{"compound": "InAlS3", "space_group": "R-3c, #167", "method": "DFT-PBEsol", "crystal density [g cm⁻³]": 4.151, "average distance from each atom to its closest neighbor [Å]": 2.408, "unit-cell parameter a [Å]": 6.350, "length of lattice vector c [Å]": 16.36, "mean distance between the sulfur site and the 3 closest atoms [Å]": 2.412}
{"compound": "Sn2LaNbO6", "space_group": "C2/m, #12", "method": "AM05", "electron effective mass [mₑ]": 0.39}
{"compound": "Co3Ag3Al2", "space_group": "Fmmm, #69", "method": "DFT-PBEsol", "heat of formation [eV atom⁻¹]": 0.1}
{"compound": "SnTiSSe3", "space_group": "P3m1, #156", "method": "PET-MAD-S 1.6+D3(BJ) (machine-learned potential)", "heat of formation [eV atom⁻¹]": -0.9}
{"compound": "ordered Sn0.25Si0.25Ge0.5", "space_group": "I-42d, #122", "system": "uniaxial strain ∥ [001]: +1%", "method": "PET-MAD-S 1.6 (machine-learned potential)", "volume [Å3/atom]": 25}
{"compound": "Sn3HfZr2O9", "space_group": "Cmmm, #65", "method": "DFT-PBE", "theoretical energy band gap [eV]": 1.8}
{"compound": "In2O3", "space_group": "P-3m1, #164", "method": "DFT (LDA)", "remark": "doubtful: it includes the strain energy of another functional's geometry", "heat of formation [eV atom⁻¹]": -1.8, "lab value": "In2O3 (Ia-3): formation enthalpy = -925.8 kJ/mol (298 K, Kubaschewski thermochemical tables)"}
{"compound": "BiScO3", "space_group": "R3c, #161", "method": "DFT-r2SCAN", "remark": "doubtful", "average distance from each atom to its closest neighbor [Å]": 2.106}
{"compound": "w-BN", "space_group": "P63mc", "system": "+2% biaxial strain in the (11-20) plane", "method": "GW (G0W0@LDA)", "theoretical energy band gap [eV]": 7.0, "lab value": "unstrained BN (phase not stated): band gap = 6.4 eV (300 K, indirect)"}
{"compound": "WN", "space_group": "P6_3mc, #186", "method": "PET-MAD-S 1.6 (machine-learned potential)", "bulk elastic modulus [GPa]": 261, "lab value": "WN (P-6m2): bulk modulus = 342 GPa (powder, hydrostatic volume compression)"}
{"compound": "Ga2AlPAs2", "space_group": "P3m1", "method": "r²SCAN+D3(BJ)-ATM", "volume [Å3/atom]": 22}
{"compound": "NaLiSe", "space_group": "F-43m, #216", "system": "(001) in-plane biaxial strain of -2.25%", "method": "DFT-PBE", "ε(0)": 8}
{"compound": "wurtzite LiI", "system": "(0001) in-plane biaxial strain of -2.25%", "method": "DFT-PBEsol", "unit-cell parameter a [Å]": 4.394, "length of lattice vector c [Å]": 7.429, "crystal density [g cm⁻³]": 3.578, "average distance from each atom to its closest neighbor [Å]": 2.719, "minimum distance from I to its nearest neighbors [Å]": 2.719, "maximum first-shell I–neighbour separation r_max [Å]": 2.736, "lab value": "LiI (P63mc): a = 4.514, c = 7.311 Å (film, X-ray diffraction); unstrained LiI (NaCl structure, Fm-3m): density = 4.061 g/cm³ (298 K, X-ray density, X-ray diffraction)"}
{"compound": "half-Heusler LuNiBi", "system": "(001) in-plane biaxial strain of -1.5%", "method": "DFT-PBEsol", "crystal density [g cm⁻³]": 11.99, "average distance from each atom to its closest neighbor [Å]": 2.710, "minimum distance from Lu to its nearest neighbors [Å]": 2.710, "maximum first-shell Lu–neighbour separation r_max [Å]": 2.710, "relative change in the (001) interplanar spacing [%]": 0.825}
{"compound": "SrLa2SnO6", "space_group": "P21/c", "system": "at 1.5 GPa", "method": "DFT-PBEsol", "electron effective mass [mₑ]": 0.51}
{"compound": "vacancy-ordered double perovskite Cs2PbCl6", "space_group": "Fm-3m", "system": "+2.25% uniaxial strain along [111], other dimensions held", "method": "RPBE", "electron effective mass [mₑ]": 0.74}
{"compound": "TiVO4", "space_group": "Cmmm, #65", "method": "DFT-r2SCAN", "remark": "doubtful: it includes the strain energy of another functional's geometry", "heat of formation [eV atom⁻¹]": -3.0}
{"compound": "YScAlN3", "space_group": "Cm, #8", "method": "DFT-PBEsol", "heat of formation [eV atom⁻¹]": -1.6}
{"compound": "ordered W0.75Mo0.25S2", "space_group": "P-6m2, #187", "method": "PBE+D3(BJ)", "remark": "without LO-TO splitting", "highest optical phonon frequency at Γ [cm⁻¹]": 467}
{"compound": "ordered Hf0.25Ti1.75N", "space_group": "Imm2, #44", "system": "[010]–[001] shear strain: +1.5%", "method": "DFT-PBEsol", "DOS within ~0.4 eV of EF [states/eV per atom]": 0.500, "elastic strain energy [meV/atom]": 0.400, "σ_shear [GPa]": 0.699}
{"compound": "ordered PtS0.75Se0.75Te0.5", "space_group": "Pm, #6", "system": "uniaxial strain ∥ [100]: +1.5%", "method": "vdW-DF-C09", "remark": "doubtful", "DOS within ~0.4 eV of EF [states/eV per atom]": 0.264}
{"compound": "ordered Si2.5Ge0.5C2", "space_group": "R3m, #160", "method": "PET-OMAD-S (machine-learned potential)", "remark": "doubtful: it includes the strain energy of another functional's geometry", "heat of formation [eV atom⁻¹]": 0.0}
{"compound": "GeTiSe4", "space_group": "Cmmm, #65", "method": "rSCAN", "remark": "doubtful: it includes the strain energy of another functional's geometry", "heat of formation [eV atom⁻¹]": -0.5}
{"compound": "Mn6AuGaC2", "space_group": "P4/mmm, #123", "system": "(100) in-plane biaxial strain of -0.5%", "method": "PW91", "total magnetic moment per atom [μB per atom]": 1.5}